Q: What does r²SCAN+D3(BJ)-ATM give for tetragonal SiS<sub>2</sub> (space group I-42d, #122) (+1.2% [110]/[001] shear strain)?
A: The computed smallest direct gap is 3.548 eV.

Q: What does HSE06 give for BaCaSr<sub>2</sub>Zn<sub>2</sub>Bi<sub>4</sub> (space group Cm, #8) (+1.5% isotropic strain within the (001) plane)?
A: The computed smallest direct gap is 0.263 eV.

Q: What does CAM-B3LYP give for Ga<sub>6</sub>Al<sub>2</sub>Se<sub>5</sub>S<sub>3</sub> (space group P3m1, #156) (at 4 GPa)?
A: The computed smallest direct gap is 5.028 eV.

Q: What does r²SCAN give for AuInGeSe4 (space group I-4) (on the lattice of AgInGeSe4)?
A: The computed smallest direct gap is 0.826 eV.

Task: estimate the r²SCAN result for Cs2CuAuCl2Br4 (space group I4/mmm) (-2% uniaxial strain along [100]).
Answer: computed smallest direct gap 0.530 eV

Task: estimate the rev-vdW-DF2 result for C<sub>16</sub>H<sub>22</sub>Br<sub>6</sub>F<sub>2</sub>N<sub>2</sub>Sn (space group P-1, #2).
Answer: computed smallest direct gap 1.718 eV
In experiments on it, the optical gap is 2.58 eV.

Task: estimate the B1WC result for C<sub>2</sub>H<sub>2</sub>N<sub>2</sub>O (space group Pnma, #62) (at 4 GPa).
Answer: computed smallest direct gap 5.125 eV

Task: estimate the DD-RSH-CAM result for C<sub>6</sub>H<sub>2</sub>B<sub>2</sub>Cl<sub>2</sub>Te<sub>4</sub> (space group P-1, #2) (at 2 GPa).
Answer: computed smallest direct gap 3.417 eV

Task: estimate the M06-2X result for Se<sub>3</sub>S<sub>2</sub> (space group Cc, #9).
Answer: computed smallest direct gap 4.792 eV

Q: What does LDA give for Zr<sub>2</sub>SnS<sub>6</sub> (space group P-3m1, #164)?
A: The computed smallest direct gap is 1.473 eV.

Q: What does HSE06 give for Fr8HfZrTe8 (space group Amm2)?
A: The computed smallest direct gap is 2.929 eV.

Task: estimate the HSE06 result for NaLiRaSnS<sub>4</sub> (space group I-4, #82).
Answer: computed smallest direct gap 3.782 eV and median energy of the optical transitions 7.417 eV

Q: What does M06-HF give for In<sub>5</sub>GaP<sub>4</sub>Sb<sub>2</sub> (space group Pmm2, #25) (+1.6% (010) biaxial strain, out-of-plane dimension fixed)?
A: The computed smallest direct gap is 4.774 eV.

Q: What does GGA-PBEsol give for C<sub>6</sub>H<sub>12</sub>N<sub>4</sub>O<sub>8</sub>Sn (space group P-1, #2)?
A: The computed smallest direct gap is 2.844 eV.

Task: estimate the GGA-PBEsol result for LaY<sub>3</sub>Ge<sub>2</sub>Mo<sub>2</sub>O<sub>16</sub> (space group C2, #5).
Answer: computed smallest direct gap 2.329 eV

Task: estimate the GGA-PBEsol result for KLiMg<sub>3</sub>O<sub>4</sub> (space group Cm, #8).
Answer: computed smallest direct gap 3.381 eV

Q: What does HSE06+D3 give for O (space group Cmme)?
A: The computed smallest direct gap is 2.177 eV and the hole mass (harmonic mean over directions) is 2.107 m_e.

Q: What does rSCAN give for LiAgAl2Sn2Se8 (space group Imm2)?
A: The computed smallest direct gap is 0.484 eV.

Q: What does AM05 give for CuCaAlSe<sub>3</sub> (space group Cm, #8)?
A: The computed smallest direct gap is 0.852 eV.

Q: What does HSE06+D3 give for La<sub>2</sub>PbI<sub>2</sub> (space group R-3m, #166) (-1% isotropic strain within the (001) plane)?
A: The computed smallest direct gap is 0.780 eV, the median energy of the optical transitions is 2.564 eV, the energy relative to the unstrained cell is 1.549 meV/atom and the mean in-plane stress, positive in tension is -0.614 GPa.

Task: estimate the HSE06 result for In4AlSb5 (space group Cm).
Answer: computed smallest direct gap 0.652 eV

Q: What does r²SCAN give for GaSb (space group P4<sub>2</sub>/mnm, #136)?
A: The computed smallest direct gap is 0.412 eV.
In experiments on GaSb (zinc blende, F-43m), the band gap is 0.81 eV (0 K, temperature-dependent photoluminescence).

Q: What does LDA give for C<sub>4</sub>H<sub>20</sub>Cl<sub>6</sub>Ir<sub>2</sub>O<sub>6</sub> (space group P-1, #2) (at 4 GPa)?
A: The computed smallest direct gap is 2.028 eV.

Q: What does B3LYP give for C<sub>6</sub>H<sub>8</sub>Cl<sub>2</sub>N<sub>2</sub>Ni (space group P2/c, #13) (at 1.5 GPa)?
A: The computed smallest direct gap is 3.734 eV.